With r²SCAN, we obtain for monoclinic MgBi₂S₆ in C2/m, no. 12 a calculated smallest direct gap of 0.970 eV.

Calculations on rhombohedral NaCuF₂ in R3̄m, no. 166 with evGW0@r2SCAN yield a calculated smallest direct gap of 5.496 eV.

Calculations on tetragonal Be₂CdPbSe₄ in I4̄, no. 82 with HSE yield a calculated smallest direct gap of 2.313 eV.

Calculations on cubic TiRhAs in F4̄3m, no. 216 with r²SCAN yield a calculated smallest direct gap of 2.000 eV.

Calculations on rhombohedral TlAsF₆ in R3̄m, no. 166 (same cell size and shape as TlSbF₆) with HSE yield a calculated smallest direct gap of 6.635 eV.

With HSE, we obtain for rhombohedral Be₂Zn₃S₂Se₃ in R3m, no. 160 a calculated smallest direct gap of 3.033 eV and a hole mass (harmonic mean over directions) of 0.395 m_e.

Calculations on SnZrCl6 in R-3 (+1.6% uniaxial strain along [0001], other dimensions held) with DD-r2SCANH yield a calculated smallest direct gap of 4.278 eV.

Calculations on trigonal ZnCd₅Se₂Te₄ in P3m1, no. 156 with PBEsol+D3 yield a calculated smallest direct gap of 0.228 eV.

Calculations on monoclinic In₄Al₂AsPSb₄ in C2, no. 5 (P = 1 GPa) with TASK yield a calculated smallest direct gap of 0.968 eV.

Calculations on tetragonal MgCu₂GeTe₄ in I4̄2m, no. 121 (+3% biaxial strain parallel to (001)) with PBEsol+D3(BJ) (remark: doubtful: the gap is so narrow that the bands may be crossed or inverted) yield a calculated smallest direct gap of 0.067 eV.

With r²SCAN, we obtain for orthorhombic ZnCd₂STe₂ in C222, no. 21 a calculated smallest direct gap of 0.780 eV.

With r2SCANh, we obtain for trigonal Ga₂SeS in P3m1, no. 156 (uniaxially strained by +0.5% along [11̄00]) a calculated smallest direct gap of 2.295 eV.

With HSE, we obtain for tetragonal K₂TlVSe₄ in I4̄2m, no. 121 (uniaxially strained by -2% along [001]) a calculated smallest direct gap of 2.256 eV, an energy relative to the unstrained cell of 2.005 meV/atom and a uniaxial stress, positive in tension of -1.042 GPa.

With rev-vdW-DF2, we obtain for orthorhombic Se in Cmcm, no. 63 a calculated smallest direct gap of 0.745 eV. As measured, Se (P3221) has a smallest direct gap of 1.95 eV (at an unstated temperature).

With vdW-DF-cx, we obtain for rhombohedral AlSiP in R3m, no. 160 a calculated smallest direct gap of 1.865 eV.

Calculations on orthorhombic ScInZnSe₃ in Cmcm, no. 63 with r2SCAN0 yield a calculated smallest direct gap of 2.923 eV.

With DFT-LDA, we obtain for tetragonal Na₂BaSiTe₄ in I4̄2m, no. 121 a calculated smallest direct gap of 0.978 eV.

With optB88-vdW, we obtain for uzonite (As₄S₅) a calculated smallest direct gap of 1.948 eV.

With DFT-LDA, we obtain for MgY4Se7 in Cm (+3% uniaxial strain along [010]) a calculated smallest direct gap of 1.081 eV.

With r2SCAN+rVV10, we obtain for hexagonal NiO₂ in P6₃mc, no. 186 (+1.5% equibiaxial strain in (0001), other strain components zero) a calculated smallest direct gap of 1.530 eV.

With HSE, we obtain for monoclinic InAl₂GaP₂Sb₂ in Pm, no. 6 (same cell size and shape as InAl₂GaAs₂Sb₂) a calculated smallest direct gap of 0.693 eV.

Calculations on orthorhombic SrO₂ in Cmcm, no. 63 (+2.25% strain along [001], no Poisson relaxation) with HSEsol yield a calculated smallest direct gap of 4.725 eV.

Calculations on tetragonal SrSnSSe in P4/mmm, no. 123 (same cell size and shape as SrPbSSe) with HSE yield a calculated smallest direct gap of 0.558 eV.

Calculations on rhombohedral Ba₄N₂HCl in R3̄m, no. 166 with HSE yield a calculated smallest direct gap of 2.048 eV, a hole mass (harmonic mean over directions) of 1.535 m_e, a shear modulus (Hill average) of 19.95 GPa, a Young's modulus (Hill average) of 51.06 GPa, an elastic constant C11 of 69.41 GPa and an elastic constant C12 of 28.39 GPa.

With ωB97X, we obtain for Te4As3PI4 in P3m1 (+1.6% uniaxial strain along [1-100]) a calculated smallest direct gap of 4.824 eV.

With HSE, we obtain for orthorhombic Cd₂HgSeTe₂ in Imm2, no. 44 a calculated smallest direct gap of 0.853 eV.

Calculations on rhombohedral ScAlN₂ in R3m, no. 160 (-1% biaxial strain parallel to (112̄0)) with HSE yield a calculated smallest direct gap of 4.361 eV.

With WC, we obtain for wurtzite BAs in P6₃mc, no. 186 (uniaxially strained by -4.5% along [0001]) a calculated smallest direct gap of 1.633 eV. Measurements on unstrained BAs (F-43m) find a smallest direct gap of 4.12 eV (298 K, ellipsometry).

With BLYP, we obtain for rhombohedral Sr₂MgN₆C₆O₆ in R3̄, no. 148 a calculated smallest direct gap of 4.367 eV.

With revM11, we obtain for tetragonal SrBrI in P4/nmm, no. 129 a calculated smallest direct gap of 9.279 eV. When SrBrI (Pnma) is measured, the optical gap is 5.7 eV (78 K).

Calculations on tetragonal SiC in P4₂/mnm, no. 136 with evGW0@r2SCAN yield a calculated smallest direct gap of 4.023 eV. In the lab, SiC (3C, F-43m) shows a smallest direct gap of 6.0 eV (298 K).

With HSE, we obtain for tetragonal K₂AgPO₄ in I4̄2m, no. 121 a calculated smallest direct gap of 4.221 eV.